Formula	Symmetry	System	Method	Remark	Result	experimental value
ordered Cd0.2Zn0.8S0.6Te0.4	R3m	+1.5% biaxial strain in (11-20), no Poisson relaxation	PET-OMAD-S (machine-learned potential)	-	min. optical phonon freq. at Γ (imag. as negative) 27.13 cm^-1	-
F4 Fe1	Cmmm	uniaxial strain ε = +1.5% along [100]	LC-ωPBE	not the ground state	net magnetization 0.0 μ_B/atom	-
Be1 Hg1 Mg2 S6 Zn2	C2	-	r2SCAN+D4	-	conduction-band effective mass 0.25 mₑ	-
AlIn3S4Se2	Cm	-	PBEsol	-	formation energy from the elements -0.6 eV per atom	-
Cu1 Se2 V1	P6_3mc	-	PET-OMat-S (machine-learned potential)	-	bulk modulus B_0 98 GPa	-
Li2 S3 Si1	Cmc2_1	at a pressure of 2 GPa	PBEsol	-	static dielectric constant κ 7	-
Au2C	P63/mmc	-	HSE06	without LO-TO splitting	highest phonon wavenumber at q = 0 (without LO–TO splitting) 254 cm^-1	-
Ba2 Bi1 O6 Sb1	R-3	under biaxial strain of -2% in the (0001) plane	HSE06	-	calculated VBM–CBM gap 2.9 eV	-
Cu2 In1 Pd4 Sn1	Cmmm	-	PBEsol	-	formation energy from the elements -0.4 eV per atom	-
FrNa2AsSe4	I-42m	-	PBEsol	-	volume 32 Å³/atom	-
AlB4N5	I-4	-	GFN1-xTB (tight binding)	-	volume 7 Å³/atom	-
Li1 Ta2	P2_1/m	at a pressure of 15 GPa	r2SCAN+SOC	-	volume 15 Å³/atom	-
Al1 Hf1 Na1 O6 Pb1	R3	-	HSE06	-	calculated VBM–CBM gap 3.4 eV	-
Re2 S5 Te1 W1	Cm	-	r2SCAN	-	density of states N(E) averaged over approximately E_F ± 0.2 eV 0.230 states/eV per atom	-
Pt5AuIn2	I4/mmm	-	PET-OMAD-S (machine-learned potential)	-	Voigt–Reuss–Hill shear modulus 58.22 GPa; E_Hill 159.0 GPa; elastic modulus C11 277.8 GPa; elastic modulus C12 135.6 GPa; elastic modulus C13 173.0 GPa; elastic modulus C33 251.3 GPa	-
RbScTe2	R-3m	-	DD-PBE0	-	calculated VBM–CBM gap 1.6 eV	-
C2 Ga2 Hf1 Mo3	P3m1	-	SevenNet-l3i5 (machine-learned potential)	-	formation energy from the elements -0.3 eV per atom	-
Al2 Ga1 Zr1	I4/mmm	-	HSE06	-	Debye temperature derived from elastic moduli 526.4 K	-
B1 Ba1 Bi1 S4	C2/m	-	LDA	-	volume 23 Å³/atom	volume 24.76 Å³/atom (293 K, diffraction)
ordered MgS0.4Se0.6	Imm2	-	PET-MAD-S 1.6 (machine-learned potential)	-	volume 25 Å³/atom	-
Ba1 Cl1 H3 Sr1	C2/m	-	r2SCAN	-	average distance from the Cl site to its 14 nearest neighbors 3.385 Å	-
Al4 Cu4 Mo3 V1	I4mm	-	vdW-DF-cx	-	density of states N(E) averaged over approximately E_F ± 0.4 eV 0.479 states/eV per atom	-
Hf2 Rh1 Zr1	P4/mmm	-	PBEsol	doubtful	average electron speed at the Fermi level 3.151 10⁵ m/s	-
NaBa2AgBr6	R3	at 1 GPa	r2SCAN	-	static dielectric constant κ 7	-